DFT results

Mg2SiSe4 (Fd-3m, #227), at 1.5 GPa by DFT-r2SCAN → cell parameter a 10.67 Å, crystal density 4.290 g/cm³, average nearest-neighbor distance 2.407 Å, mean bond length between the Si site and its 4 nearest neighbours 2.300 Å
anatase TiO2 (I41/amd) by PET-OMAD-S (machine-learned potential) → lowest zone-centre optic mode frequency (negative when imaginary) 125.8 cm⁻¹, mean phonon thermal conductivity κph at a temperature of 300 K 9.056 W/mK, lattice thermal conductivity κ⊥ (normal to c) at 300 K 10.89 W/mK, c-axis lattice thermal conductivity at 300 K 5.378 W/mK, κl,avg (300 K, no isotope scattering) 9.081 W/mK [measured: TiO2 (I41/amd): thermal conductivity = 13.9 W/(m K) (film, 345 nm, in the basal plane, 295 K, beam-offset time-domain thermoreflectance), thermal conductivity = 4.3 W/(m K) (film, 345 nm, along c, 295 K, time-domain thermoreflectance); TiO2 (anatase, I41/amd): thermal conductivity = 5.7 W/(m K) (300 nm polycrystalline sputtered film, through-thickness, electrical conductivity below 3 S/m, pulsed light heating thermoreflectance)]
SrCdS2O8 (R-3, #148) by r2SCAN+D4 → atomic volume 12.4 A^3/atom
Ir2CuSn (Fm-3m, #225) by DFT-PBEsol → heat of formation 0.00 eV atom⁻¹
LaLuZrGa2 (I-4m2), at 4 GPa by AM05 → atomic volume 22.9 A^3/atom
RbBeAs (P-6m2, #187) by HLE16 → me* 0.66 m₀
gamma-CsPbI3 by CHGNet 0.3.0+D3(BJ) (machine-learned potential) → atomic volume 44.2 A^3/atom [measured: volume = 44.39 Å³/atom (293 K, diffraction)]
SrLaZn2Sb2 (P-3m1), on the lattice of SrLaCu2Sb2 by DFT (LDA) → calculated band-gap energy 0.00 eV
Cu3Ni3Sn2 (Fmmm, #69) by PET-OMat-S (machine-learned potential) → modulus of rigidity (Hill average) 46.11 GPa, Young's modulus E in the Hill approximation 124.5 GPa, maximum zone-centre phonon frequency ω_max of the modelled cell 239.5 cm⁻¹, ν (Hill average) 0.349, longitudinal wave speed cL in a polycrystal 4.649 km s⁻¹, polycrystalline transverse sound velocity 2.236 km s⁻¹
ordered Zn0.5Hg0.5TiO3 (R3, #146), +2.4% uniaxial strain along [0001] by PET-OMAD-S (machine-learned potential) → energy relative to the unstrained structure 2.988 meV/atom, axial stress under uniaxial loading (tensile positive) 3.620 GPa
Sr2Ga3Ge (Pmm2, #25) by DFT-PBEsol → heat of formation -0.57 eV atom⁻¹
Mg3SSeTe (Cm, #8) by DFT-r2SCAN → lowest zone-centre optic mode frequency (negative when imaginary) 66.28 cm⁻¹
WAl3 (Pm-3m, #221), on the lattice of TiAl3 by DFT-r2SCAN → average nearest-neighbor distance 2.797 Å, mean bond length between the W site and its 12 nearest neighbours 2.797 Å
Mo2PdTe3Se3 (R3, #146) by DFT (LDA) → density of electronic states g(E) within roughly 0.2 eV on either side of the Fermi level 0.836 states/eV per atom, highest spin moment of any atom 0.000 μB
Hg2Zn4TeSSe4 (C2, #5) by PET-OMat-S+D3(BJ) (machine-learned potential) → atomic volume 25.1 A^3/atom
La2IrAg (R3m, #160) by DFT-r2SCAN → heat of formation -0.55 eV atom⁻¹
TlCdBiCl6 (P312, #149) by MGGAC (remark: doubtful) → me* 1.13 m₀
foordite SnNb2O6, -3% biaxial strain in the (001) plane by DFT-r2SCAN → lowest zone-centre optic mode frequency (negative when imaginary) 54.78 cm⁻¹, mean electronic dielectric constant ε∞ 6.379, isotropically averaged refractive index n(λ → ∞) 2.526
Ca2Au3Si (R-3m, #166) by MS2 → calculated band-gap energy 0.00 eV
rock salt HfN, +1.8% shear strain between [110] and [001] by DFT-HSE06 → lowest zone-centre optic mode frequency (negative when imaginary) 504.7 cm⁻¹
YScCu2Te4 (P2/m, #10) by DFT-r2SCAN (remark: without LO-TO splitting) → highest phonon wavenumber at q = 0 (without LO–TO splitting) 221 cm⁻¹
KLi2Sb (R-3m, #166) by DFT-PBEsol → atomic volume 26.8 A^3/atom
SrMgGa3 (I-4m2, #119), on the lattice of SrMgAl3 by DFT-HSE06 → lowest zone-centre optic mode frequency (negative when imaginary) 85.78 cm⁻¹
Sr2GaTaO6 (I4/m) by PBE0 → calculated smallest direct gap 6.462 eV
Y3Pd2Cu (P4/mmm, #123) by SG4 → calculated band-gap energy 0.00 eV
vacancy-ordered double perovskite Cs2TeI6 by EV93 → mean electronic dielectric constant ε∞ 4.690, isotropically averaged refractive index n(λ → ∞) 2.166, linear birefringence (e-ray index minus o-ray index) 0.000
cubic perovskite SrFeO3, +4.5% uniaxial strain along [001] by vdW-DF → density of electronic states g(E) within roughly 0.2 eV on either side of the Fermi level 0.237 states/eV per atom, spin polarisation in the vicinity of the Fermi level -22.27 %, highest spin moment of any atom 2.997 μB, energy relative to the unstrained structure 11.91 meV/atom, axial stress under uniaxial loading (tensile positive) 6.526 GPa [measured: unstrained SrFeO3 (perovskite, Pm-3m): ordered moment = 2.7 μB (for Fe, 77 K, helical spin structure)]
Au4Se4Br3F (P1, #1) by DFT-PBEsol → polycrystalline transverse sound velocity 1.001 km s⁻¹, Debye temperature from elastic wave velocities 110.3 K
BiCuO2 (P6_3/mmc, #194) by DFT (LDA) → lowest zone-centre optic mode frequency (negative when imaginary) 16.55 cm⁻¹
β-NaN3 by DFT-PBEsol → second-order elastic constant C44 -0.66 GPa
Ca3PCl3 (Cmmm) by DFT-HSE06 → calculated smallest direct gap 2.802 eV
Cs3F2I (P-3m1, #164) by DFT (LDA) → calculated smallest direct gap 2.968 eV